DFT results

| compound | space group | case | method | remark | result | expt. |
|---|---|---|---|---|---|---|
| 6H-SiC | P63mc | N substituting for C (site 2 of 3), 4.17% N | r2SCANh | doubtful | calculated largest spacing between adjacent energy levels near the Fermi level 1.917 eV; net spin magnetization integrated over the cell 0.500 μ_B; largest atomic spin magnetic moment 0.009 μ_B | undoped SiC (α (mainly 6H), P63mc): band gap = 2.86 eV (298 K) |
| Mn2AuAl | Pmmm | - | WC | - | magnetic moment per atom 1.47 Bohr magnetons per atom | - |
| rhombohedral CrAl₃Cd₂S₈ | R3̄m, no. 166 | - | PET-OMat-S (machine-learned potential) | - | K_0 81 GPa | - |
| triclinic PbBa₂As₂O₈ | P1, no. 1 | - | SevenNet-0 (machine-learned potential) | - | shear modulus (VRH average) 18.98 GPa; Young's modulus E in the Hill approximation 48.19 GPa; highest zone-center phonon frequency of the computed cell 816.0 cm-1; mixing enthalpy with respect to C2 Pb₃As₂O₈ and C2 Ba₃As₂O₈ 1.9 meV per atom; Poisson's ratio (Voigt–Reuss–Hill average) 0.270; polycrystalline longitudinal sound velocity 3.238 km s⁻¹ | - |
| monoclinic InSb₃Te₆ | Cm, no. 8 | - | PET-OMAD-S (machine-learned potential) | doubtful: it includes the strain energy of another functional's geometry | E_form -0.16 eV atom⁻¹ | - |
| La4Hf3ZrO14 | R-3m | - | DFT-r2SCAN | - | polycrystalline longitudinal sound velocity 6.329 km s⁻¹; v_t (polycrystal) 3.538 km s⁻¹; Debye temperature from elastic wave velocities 483.7 K | - |
| monoclinic VWNb₂O₈ | P2/m, no. 10 | - | SevenNet-l3i5 (machine-learned potential) | doubtful: it relaxed to a cell whose proportions differ from the given one's by over 8% | mean atomic volume 12.1 Å³/atom | - |
| rhombohedral TiKSe₂ | R3m, no. 160 | (112̄0) face, 3.7-Å-thick slab | DFT-PBEsol | - | largest atomic spin magnetic moment 0.753 μ_B | - |
| rhombohedral In₂Sc₅YN₈ | R3m, no. 160 | neutral antisite Sc on the In sublattice (site 2 of 2), 48-atom supercell, referenced to the pure elements | r2SCAN+D3(BJ)-ATM | doubtful: it includes the strain energy of another functional's geometry | energy of formation -4.47 eV | - |
| cubic diamond (C) | - | - | MEAM (force field) | - | highest zone-center phonon frequency of the computed cell 884.2 cm-1 | - |
| trigonal Al₄In₄ScY₃N₁₂ | P3m1, no. 156 | - | DFT-PBEsol | - | crystal density 6.303 g/cm3; mean nearest-neighbor separation 2.202 Å; lattice parameter a 6.414 Å; c-axis lattice parameter 7.741 Å; average distance from Sc to its 6 nearest neighbors 2.256 Å; average distance from Y to its 6 nearest neighbors 2.325 Å | - |
| orthorhombic Al₄TaTi | Amm2, no. 38 | neutral Al vacancy (site 2 of 4), 36-atom supercell, referenced to the pure elements | SevenNet-l3i5 (machine-learned potential) | - | energy of formation 1.92 eV | - |
| monoclinic Sn₂Ni₃Sb₂ | C2/m, no. 12 | (001) face, 5.1-Å-thick slab | DFT-PBEsol | - | E_surf 0.80 J/m^2 | - |
| WMoGeSi3 | Amm2 | (010) surface, 4.6 Å film | SevenNet-0 (machine-learned potential) | - | E_surf 1.08 J/m^2 | - |
| cubic Cr | Im3̄m, no. 229 | (001) face, 12.7-Å-thick slab | MEAM (force field) | - | E_surf 2.35 J/m^2 | Cr (Im-3m): mean surface energy = 2.3 J/m² (solid-vapor, at the melting point) |
| Cu₄Co | - | (100) film, ≈7-Å-thick layer, film plane {211} in the underlying cubic frame, outermost Cu exchanged for Ag | DFT-PBEsol | - | WF 4.60 eV | - |
| hcp Hf | - | - | DFT-PBE | - | mean atomic volume 22.4 Å³/atom | volume = 22.35 Å³/atom (diffraction) |
| CaMg2Bi2 | P-3m1 | Li substituting for Mg, 1 in 12 | DFT-r2SCAN | - | lattice parameter a 4.733 Å; c-axis lattice parameter 7.696 Å; mean dopant–neighbour distance over the 4 closest atoms 2.918 Å; change in cell volume per atom -0.580 % | - |
| SnO | Pmn21 | sheet, 1 layer | DFT (LDA) | doubtful: it relaxed to a cell whose proportions differ from the given one's by over 8% | ionization energy 5.64 eV | SnO (P4/nmm): ionisation energy = 4.65 eV (film, p-type, measured in air, photoelectron spectroscopy in air) |
| monoclinic InTe | C2/m, no. 12 | - | DFT-PBEsol | - | smallest interatomic separation 2.823 Å | - |
| IrPt3GeSi3 | Pm | Ga substituting for Pt (next to 1 Ge, 2 Ir, 2 Pt and 5 Si), 16.7% Ga | LAK | - | DOS near E_F (about ±0.4 eV) 0.262 states/eV per atom | - |
| tetragonal TiPbO₃ | - | neutral antisite Pb on the Ti sublattice, 30-atom supercell, referenced to the pure elements | DFT-PBEsol | - | energy of formation 7.72 eV | - |
| monoclinic NbTiGe₂Si₂ | C2, no. 5 | (100) face, 6.4-Å-thick slab | DFT-PBE | - | WF 4.20 eV | - |
| monoclinic Al₂GaB₂N₅ | Cm, no. 8 | Mg on the Al site (site 1 of 2), doped with 25% magnesium | PW91 | doubtful | net spin magnetization integrated over the cell 0.000 μ_B; largest atomic spin magnetic moment 0.000 μ_B | - |